Q: What does MACE-MPA-0 (machine-learned potential) give for LiAuMoSe4 (space group I-4, tetragonal)?
A: The heat of formation is -0.39 eV atom⁻¹.

Task: estimate the r²SCAN+SOC result for LuNbS4 (space group C2/c).
Answer: theoretical Eg^dir 0.691 eV

Q: What does PET-OMat-S (machine-learned potential) give for LaMgNi2Ga2 (space group P-3m1) (at 3 GPa) (remark: without LO-TO splitting)?
A: The highest optical phonon frequency at Γ is 306 cm-1.

Task: estimate the PBEsol result for CdRuF6 (space group R-3, rhombohedral).
Answer: compression modulus 21 GPa

Q: What does r2SCAN give for ordered In0.5Ga0.5P (space group P3m1, trigonal) (-2.25% uniaxial strain along [1-100])?
A: The mean lateral strain ε_lat is 0.549 %.

Q: What does HSE06 give for ordered Mg0.25Zn0.75O (space group P-43m, cubic)?
A: The theoretical E_gap is 2.91 eV.
As measured, Mg0.25Zn0.75O (alloy, P63mc) has a band gap of 3.83 eV (film, optical absorption).

Task: estimate the r2SCAN result for Mg4SnS4Te (space group R3m, rhombohedral).
Answer: directional harmonic mean hole mass ⟨1/mh*⟩⁻¹ 0.508 mₑ

Q: What does BEEF-vdW give for Ni2Al2Ge (space group P-3m1, trigonal)?
A: The average DOS within approximately ±0.2 eV of the Fermi level is 0.272 states/eV per atom.

Q: What does PBEsol give for ScPd2AgGa2 (space group P-3m1, trigonal)?
A: The compression modulus is 127 GPa.

Task: estimate the HSE06 result for La2Au2Zn4InGa (space group C222, orthorhombic) (remark: doubtful: the cell and its end members may not have kept one structure).
Answer: ΔH_mix relative to LaAuZn2In (I-4m2) and LaAuZn2Ga (I-4m2) 0.429 meV/atom

Task: estimate the revPBE0 result for ordered Sc0.5Ga0.5N (space group R-3m, rhombohedral) (+2.4% uniaxial strain along [11-20]).
Answer: theoretical Eg^dir 4.701 eV

Q: What does PBEsol give for ordered Ge0.75Si0.25 (space group P-4m2, tetragonal)?
A: The cell volume per atom is 22.0 Å³ per atom.

Task: estimate the r2SCAN result for InNiSe2 (space group P-6m2, hexagonal) (remark: doubtful).
Answer: average DOS within approximately ±0.4 eV of the Fermi level 0.731 states/eV per atom

Task: estimate the r2SCAN result for Ba2LuPO6 (space group Fm-3m, cubic) (+0.8% biaxial strain in the (001) plane).
Answer: softest optical mode frequency at q = 0 (negative if unstable) 136.9 cm-1, mean clamped-ion dielectric constant 4.160, zero-frequency electronic refractive index (directional average) 2.039 and linear birefringence (e-ray index minus o-ray index) -0.002

Task: estimate the TASK result for Sr2AgCuS4 (space group C2/m).
Answer: theoretical E_gap 0.32 eV

Task: estimate the r2SCAN result for Lu2NS (space group R3m, rhombohedral).
Answer: average DOS within approximately ±0.2 eV of the Fermi level 0.388 states/eV per atom, average band velocity magnitude at EF 4.261 10⁵ m/s, Drude plasma energy ħω_p averaged over directions 3.564 eV, ab-plane unscreened plasma frequency 4.126 eV, Drude plasma energy ħω_p along the c axis 2.018 eV and mean ρ0 × λ over crystal directions 18.00 10⁻¹⁶ Ω m²

Task: estimate the SevenNet-0 (machine-learned potential) result for Ni2CuIn (space group I4/mmm).
Answer: heat of formation -0.08 eV atom⁻¹

Task: estimate the PBEsol result for BeTe (space group P42/mnm) (+2% uniaxial strain along [110], other dimensions held).
Answer: strain-induced change in total energy 2.308 meV/atom and σ_uniaxial (tensile > 0) 1.595 GPa

Q: What does r2SCAN give for NaTlS2 (space group P-6m2, hexagonal)?
A: The theoretical Eg^dir is 0.452 eV.

Q: What does r2SCAN give for Nb2Mo4IrAl (space group Pm, monoclinic)?
A: The cell volume per atom is 15.9 Å³ per atom.

Q: What does HISS give for Cu2SiS3 (space group Imm2, orthorhombic)?
A: The theoretical E_gap is 1.69 eV.
When Cu2SiS3 (Cc) is measured, the band gap is 2.56 eV (powder).

Task: estimate the r2SCAN result for K4Pd2TeSe3 (space group Cm, monoclinic).
Answer: calculated density 4.266 g cm⁻³, ⟨dNN⟩ 2.860 Å, cell length a 8.492 Å, b-axis lattice constant 9.852 Å, lattice parameter c 7.664 Å and β (conventional cell) 117.0 deg

Q: What does HSE06 give for Na2SnZrS4 (space group P2/m)?
A: The cell volume per atom is 22.1 Å³ per atom.

Task: estimate the HLE16 result for Be3Cd2Zn2Te7 (space group R3m, rhombohedral).
Answer: CBM effective mass 0.20 mₑ